{"compound": "NaBiS2", "space_group": "C2/m", "method": "HSE06 with spin-orbit coupling", "calculated band gap [eV]": 0.85, "lab value": "NaBiS2 (alloy, Fm-3m): band gap = 1.4 eV (nanostructure, optical absorption)"}
{"compound": "AlF3", "space_group": "P-1", "method": "HSE06", "calculated band gap [eV]": 8.96, "lab value": "AlF3 (R-3c): band gap = 11.0 eV (approximate value)"}